Computed values

## copper zinc nitride Cu₆Zn₂N in #225
r²SCAN-L results
enthalpy of formation: 0.13 eV/atom

## InAlPAs in #156, applied [1-100]–[0001] shear of +3%
r²SCAN results
lowest zone-center optical phonon frequency (negative if imaginary): 43.96 cm-1
mean high-frequency relative permittivity: 8.908
long-wavelength index of refraction (isotropic average): 2.985

## Y6Al2CrN3 in C2/m
GGA-PBEsol results
remark: not the ground state
calculated VBM–CBM gap: 0.00 eV

## La2AgSi in Pmmm
r²SCAN+SOC results
calculated VBM–CBM gap: 0.00 eV

## CaPtBN in P4/nmm
r²SCAN results
elastic stiffness coefficient c33: 273.7 GPa
elastic stiffness coefficient c44: 67.31 GPa
Poisson's ratio ν_H in the Hill approximation: 0.291
aggregate compressional wave velocity V_P: 5.602 km s⁻¹
polycrystalline transverse sound velocity: 3.043 km s⁻¹
Debye temperature from elastic constants: 423.4 K

## titanium vanadium germanide TiVGe in #139
vdW-DF-C09 results
N(E) within ~0.2 eV of E_F: 0.575 states/eV per atom

## HfNbCSn in P-6m2, on the lattice of VNbCSn
rev-vdW-DF2 results
calculated VBM–CBM gap: 0.00 eV

## ordered AlP₀.₂₅As₀.₇₅ in #156
HISS results
calculated VBM–CBM gap: 2.66 eV

## BaAlGaPo₄ in #23
GGA-PBEsol results
remark: without LO-TO splitting
top zone-centre optical mode: 279 cm-1

## ZnNiCu in Imma
PET-OMat-S (machine-learned potential) results
G_H: 41.83 GPa
Hill-averaged Young's modulus: 113.2 GPa
Poisson's ratio ν_H in the Hill approximation: 0.353
aggregate compressional wave velocity V_P: 4.756 km s⁻¹
polycrystalline transverse sound velocity: 2.269 km s⁻¹
Debye temperature from elastic constants: 325.0 K

## Tl₃SCl in #12
r²SCAN results
mean high-frequency relative permittivity: 8.178
long-wavelength index of refraction (isotropic average): 2.860

## Sn3Se4Te2 in P3m1, at 3 GPa
r²SCAN+D3(BJ)-ATM+SOC results
calculated VBM–CBM gap: 0.00 eV

## zirconium indium sulfide Zr₂InS in #160
BLYP results
N(E) within ~0.2 eV of E_F: 0.618 states/eV per atom
mean magnitude of the group velocity on the Fermi surface: 3.469 10⁵ m/s

## V₄C₂AsSe in #187
r²SCAN results
volume: 12.0 Å³/atom

## cesium calcium antimonide CsCaSb in #129
TASK results
electron band mass: 0.77 m_e

## FePt₂Rh intermetallic in #119, external pressure of 4 GPa
r²SCAN results
N(E) within ~0.2 eV of E_F: 0.951 states/eV per atom
mean magnitude of the group velocity on the Fermi surface: 2.943 10⁵ m/s
near-E_F spin polarization: 0.03 %
highest spin moment of any atom: 3.403 μB

## Hf2MoN in Immm
GGA-PBEsol results
N(E) within ~0.2 eV of E_F: 0.645 states/eV per atom
mean magnitude of the group velocity on the Fermi surface: 3.090 10⁵ m/s
Drude plasma energy ħω_p averaged over directions: 3.520 eV
bulk resistivity × MFP, directional mean: 14.53 10⁻¹⁶ Ω m²

## PtS₂Cl₆ in #2, external pressure of 2 GPa
HSE06+D3(BJ) results
lowest zone-center optical phonon frequency (negative if imaginary): 68.46 cm-1

## Mg₂Cd₂SSe₂Te in #38
HSE results
volume: 28.3 Å³/atom

## ScInGaN3 in P3m1, at 12 GPa
GGA-PBEsol results
volume: 10.5 Å³/atom

## cuprite (cuprous oxide)
PET-OMAD-S+D3(BJ) (machine-learned potential) results
volume: 12.2 Å³/atom
observed: volume 12.96 Å³/atom (diffraction)

## BaRuFeSe6 in P312
r²SCAN results
remark: doubtful: it relaxed to a cell whose proportions differ from the given one's by over 8%
volume: 26.9 Å³/atom

## cadmium zinc telluride Cd₂Zn₅Te₇ in #160
vdW-DF results
remark: doubtful: it includes the strain energy of another functional's geometry
enthalpy of formation: -0.41 eV/atom

## sodium aluminum telluride NaAlTe₂ in #140
SCAN+rVV10 results
volume: 28.6 Å³/atom